Simulation summary

Experiment gives unstrained IrO2 (rutile, P42/mnm) a = 4.51, c = 3.15 Å. Experiment gives unstrained IrO2 (tetragonal, P42/mnm) a density of 11.7 g/cm³ (298 K). According to GGA-PBE, IrO2 in P42/mnm (under biaxial strain of +1% in the (110) plane) has a cell length a of 4.540 Å, a c lattice constant of 3.212 Å, a crystallographic density D_x of 11.25 g/cc, an average nearest-neighbor distance of 1.984 Å, a distance from oxygen to the closest atom in its first coordination shell of 1.970 Å and a maximum first-shell O–neighbour separation r_max of 2.027 Å. According to GGA-PBEsol, MgZnGe2O6 in Cm has a cell length a of 12.74 Å, a lattice constant b of 3.038 Å, a c lattice constant of 5.800 Å, a crystallographic density D_x of 5.002 g/cc, an average nearest-neighbor distance of 1.808 Å and a lattice angle β of the conventional cell of 101.8 °. At the GGA-PBEsol level, InGaNAs in R3m shows a cell length a of 3.615 Å, a c lattice constant of 19.81 Å, a crystallographic density D_x of 6.075 g/cc, an average nearest-neighbor distance of 2.238 Å, a distance from indium to the closest atom in its first coordination shell of 2.169 Å and a maximum first-shell In–neighbour separation r_max of 2.169 Å. In the lab, Gd3MnGaS7 (P63) shows a = 9.7, c = 6.07 Å. According to PBE+U, Gd3MnGaS7 in P63 has a cell length a of 9.805 Å and a c lattice constant of 6.173 Å. According to GGA-PBE, AsNbTe4 in Cmmm (at 0.5 GPa) has a cell length a of 9.670 Å, a lattice constant b of 9.766 Å, a c lattice constant of 3.933 Å, a crystallographic density D_x of 6.064 g/cc, an average nearest-neighbor distance of 2.790 Å and an average Nb-site bond length (6 nearest neighbors) of 2.778 Å. According to GGA-PBE, CuInAl4S8 in R3m (under biaxial strain of -1% in the (11-20) plane) has a cell length a of 7.134 Å, a c lattice constant of 17.61 Å, a crystallographic density D_x of 3.455 g/cc, an average nearest-neighbor distance of 2.333 Å, a distance from aluminum to the closest atom in its first coordination shell of 2.301 Å and a maximum first-shell Al–neighbour separation r_max of 2.562 Å. Experimentally, MgSe (Fm-3m) has a = 5.46 Å (rock salt, 300 K, X-ray diffraction) and a density of 4.2 g/cm³ (rock salt). At the GGA-PBEsol level, rock-salt MgSe in Fm-3m shows a cell length a of 5.451 Å, a crystallographic density D_x of 4.236 g/cc and an average nearest-neighbor distance of 2.725 Å. At the GGA-PBEsol level, ordered ZnS0.25Se0.25Te0.5 in P-42m shows a cell length a of 5.795 Å, a c lattice constant of 5.765 Å, a crystallographic density D_x of 5.384 g/cc and an average nearest-neighbor distance of 2.441 Å. According to DFT-LDA, ordered Cd0.5Zn0.5WO4 in P2 (uniaxially strained by -3% along [010]) has a cell length a of 4.847 Å, a lattice constant b of 5.596 Å, a c lattice constant of 5.004 Å, a crystallographic density D_x of 8.242 g/cc, an average nearest-neighbor distance of 1.886 Å and a distance from zinc to the closest atom in its first coordination shell of 2.037 Å. Experiment gives KBr (cubic, Fm-3m) at ambient pressure a density of 2.765 g/cm³. Experiment gives KBr (rock salt, Fm-3m) at ambient pressure a = 6.59 Å (single crystal, X-ray diffraction). At the r2SCAN meta-GGA level, rocksalt KBr (P = 3 GPa) shows a cell length a of 6.320 Å, a crystallographic density D_x of 3.132 g/cc, an average nearest-neighbor distance of 3.160 Å, a distance from potassium to the closest atom in its first coordination shell of 3.160 Å, a maximum first-shell K–neighbour separation r_max of 3.160 Å and a ΔV/V_0 of -12.54 %. At the GGA-PBE level, Cu2PbTiO4 in I-4m2 shows a cell length a of 4.148 Å, a c lattice constant of 12.28 Å, a crystallographic density D_x of 7.012 g/cc, an average nearest-neighbor distance of 2.102 Å, a distance from oxygen to the closest atom in its first coordination shell of 1.965 Å and a maximum first-shell O–neighbour separation r_max of 2.075 Å. At the PBE+D3(BJ) level, Cu2AsCl in P-6m2 (P = 4 GPa) shows a cell length a of 4.026 Å, a c lattice constant of 15.43 Å, a crystallographic density D_x of 5.460 g/cc, an average nearest-neighbor distance of 2.284 Å, a distance from copper to the closest atom in its first coordination shell of 2.325 Å and a maximum first-shell Cu–neighbour separation r_max of 2.534 Å. According to GGA-PBE, WTiO4 in Cmmm (uniaxially strained by +2% along [010]) has a cell length a of 6.692 Å, a lattice constant b of 7.064 Å, a c lattice constant of 2.853 Å, a crystallographic density D_x of 7.281 g/cc, an average nearest-neighbor distance of 1.998 Å and a distance from oxygen to the closest atom in its first coordination shell of 1.974 Å. In experiments on SiC (α (hexagonal), P63mc), the density is 3.211 g/cm³. According to GGA-PBE, SiC in R-3m has a cell length a of 3.097 Å, a c lattice constant of 16.02 Å, a crystallographic density D_x of 3.002 g/cc and an average nearest-neighbor distance of 1.762 Å. At the PBE+U level, YW2VO8 in P2/c shows a cell length a of 5.318 Å, a lattice constant b of 5.784 Å, a c lattice constant of 10.86 Å and a lattice angle β of the conventional cell of 116.5 °. According to DFT-LDA, ordered NaMg0.5Cd0.5 in P63/mmc has a cell length a of 4.998 Å, a c lattice constant of 9.526 Å, a crystallographic density D_x of 2.944 g/cc, an average nearest-neighbor distance of 3.013 Å, a distance from cadmium to the closest atom in its first coordination shell of 2.886 Å and a maximum first-shell Cd–neighbour separation r_max of 3.311 Å. According to GGA-PBEsol, CoCu3 in Cmmm has a cell length a of 5.053 Å, a lattice constant b of 7.193 Å, a c lattice constant of 2.452 Å, a crystallographic density D_x of 9.300 g/cc, an average nearest-neighbor distance of 2.452 Å and a distance from copper to the closest atom in its first coordination shell of 2.452 Å. According to GGA-PBE, RuCoNi3Al5 in Amm2 (+1.5% uniaxial strain along [010]) has a cell length a of 2.953 Å, a lattice constant b of 4.136 Å, a c lattice constant of 20.38 Å, a crystallographic density D_x of 6.285 g/cc, an average nearest-neighbor distance of 2.498 Å and a distance from nickel to the closest atom in its first coordination shell of 2.488 Å. Experiment gives PtSi (Pnma) a = 5.93 Å (oP8, on the paper's own axes) and a density of 12.4 g/cm³ (300 K). At the GGA-PBE level, orthorhombic PtSi shows a cell length a of 5.654 Å, a lattice constant b of 3.630 Å, a c lattice constant of 5.996 Å, a crystallographic density D_x of 12.04 g/cc, an average nearest-neighbor distance of 2.437 Å and a min. NN distance for Pt of 2.437 Å. At the r2SCAN meta-GGA level, ordered In0.25Ga0.75As0.75Sb0.25 in Cm (uniaxially strained by +1.5% along [001]) shows a cell length a of 13.78 Å, a lattice constant b of 4.154 Å, a c lattice constant of 7.341 Å, a crystallographic density D_x of 5.375 g/cc, an average nearest-neighbor distance of 2.508 Å and a distance from arsenic to the closest atom in its first coordination shell of 2.432 Å. As measured, YRh3B (Pm-3m) has a = 4.163 Å (polycrystal, powder X-ray diffraction). According to r2SCAN meta-GGA, perovskite-type YRh3B has a cell length a of 4.179 Å, a crystallographic density D_x of 9.296 g/cc and an average nearest-neighbor distance of 2.262 Å. According to GGA-PBE, Ta2NbVO10 in Pm (-1.5% uniaxial strain along [001]) has a cell length a of 3.974 Å, a lattice constant b of 3.831 Å, a c lattice constant of 12.60 Å, a crystallographic density D_x of 5.764 g/cc, an average nearest-neighbor distance of 1.840 Å and a distance from tantalum to the closest atom in its first coordination shell of 1.844 Å. According to GGA-PBEsol, MnCoPtNi in Pmmm (+3% biaxial strain in the (001) plane) has a cell length a of 3.696 Å, a lattice constant b of 3.718 Å, a c lattice constant of 3.581 Å, a crystallographic density D_x of 12.41 g/cc, an average nearest-neighbor distance of 2.573 Å and a distance from platinum to the closest atom in its first coordination shell of 2.573 Å. In the lab, TaTe2 (C2/m) shows a = 14.76, b = 3.63, c = 9.32 Å (X-ray diffraction at room temperature, on the paper's own axes). In the lab, unstrained TaTe2 (monoclinic, C2/m) shows a density of 9.4 g/cm³ (298 K). According to PBE+D3(BJ), monoclinic TaTe2 in C2/m (uniaxially strained by -1.5% along [100]) has a cell length a of 14.28 Å, a lattice constant b of 3.622 Å, a c lattice constant of 9.256 Å, a crystallographic density D_x of 9.651 g/cc, an average nearest-neighbor distance of 2.737 Å and a distance from tantalum to the closest atom in its first coordination shell of 2.670 Å.